Simulation summary

compound	space group	case	method	computed energy gap [eV]	experimental value
orthorhombic TiMoAl2	No. 44	(010) surface plane, 10.5 Å film	HSE03	0.0	-
monoclinic Ba2SrB2O6	No. 12	(100) surface plane, 8.5 Å film	HSE	4.1	-
monoclinic TaSn2S2Se4	No. 12	-	rev-vdW-DF2	0.0	-
tetragonal MgPt2Ni	No. 139	(100) surface plane, 7.8 Å film	PBEsol+DMFT	0.0	-
orthorhombic ScNiLiAl	No. 44	-	PBEsol+DMFT	0.0	-
orthorhombic MnFeCo20Ni2	No. 38	-	HSEsol	0.0	-
RbCuO2	C2/c	(100) surface, 12.7 Å film	HSE	2.5	-
trigonal CaAg2S2	No. 164	-	HSE	1.8	-
Li4Al2Ga2Te5Se3	P1	-	HSE	2.7	-
Rb2MoO2S2	C2/c	(001) surface, 8.4 Å film	sX-LDA	3.1	-
Zn6S2SeTe3	Cm	-	GW (G0W0 from r2SCAN)	2.0	-
tetragonal Nb4W5	No. 139	-	HSE	0.0	-
Rh5CoAl4	P4/mmm	(110) surface, 8.3 Å film	HSE	0.0	-
hexagonal Hf2ZnC	No. 194	-	HSE	0.0	-
rhombohedral Cd4ZnSSe4	No. 160	(11-20) surface plane, 6.3 Å film	HSE	2.5	-
LaCo2Ga5	Immm	(010) surface, 10.2 Å film	BEEF-vdW	0.0	-
orthorhombic VW4Si10	No. 69	-	N12	0.0	-
CdHg2Te3	Cc	(010) surface, 6.9 Å film	HSE	1.6	-
YFe2Ge2	I4/mmm	(100) surface, 7.9 Å film	HISS	0.0	bulk YFe2Ge2 (I4/mmm): band gap = 0 eV (a metal, no gap)
monoclinic CoNi2Al4	No. 12	-	SOGGA	0.0	-
monoclinic Hf2TaS5Te	No. 8	free-standing 2D crystal, 1 layer	HSE06+D3(BJ)	0.0	-
TaW4Mo4	-	(100)-cut slab, about 10 Å thick (on the ordered crystal's own axes), with Cr for the outermost Mo	r²SCAN	0.0	-
tetragonal Rh2CoAl3	No. 123	-	HISS	0.0	-
post-perovskite calcium ruthenium trioxide	-	-	M06-SX	0.0	CaRuO3 (Pnma): band gap = 0 eV (a metal, no gap)
Ti5Mo3	P4/mmm	(110) surface, 6.7 Å film	HSE	0.0	bulk Ti0.625Mo0.375 (alloy, bcc, Im-3m): band gap = 0 eV (a metal, no gap)
PdCu4	C2/m	(010) surface, 7.3 Å film	DFT-LDA	0.0	-
Cs2SnCl4Br2	I4/mmm	(100) surface, 7.5 Å film	GGA-PBEsol	2.4	-
rhombohedral InGaF6	No. 148	-	HISS	8.3	-
Y3AuZn2	P-3m1	-	mBEEF	0.0	-
tetragonal Rb2AgLiTe2	No. 115	-	MGGAC	2.4	-
Ti2NbRh3	P4/mmm	(110) surface, 8.2 Å film	HSE	0.0	-
TaNbMo2	P4/mmm	(110) surface, 6.8 Å film	HSEsol+SOC	0.0	-